Computed values

Compound & Space group & Case & Method & Average volume per atom [Å³/atom] & observed \\
\hline
LuTaO4 & P2/c & +0.8% uniaxial strain along [010] & HSE06 hybrid DFT & 12.4 & unstrained LuTaO4 (P2/c): volume 11.92 Å³/atom (diffraction) \\
Ge & P43212 & - & PET-OMat-S (machine-learned potential) & 21.7 & volume 20.45 Å³/atom (diffraction) \\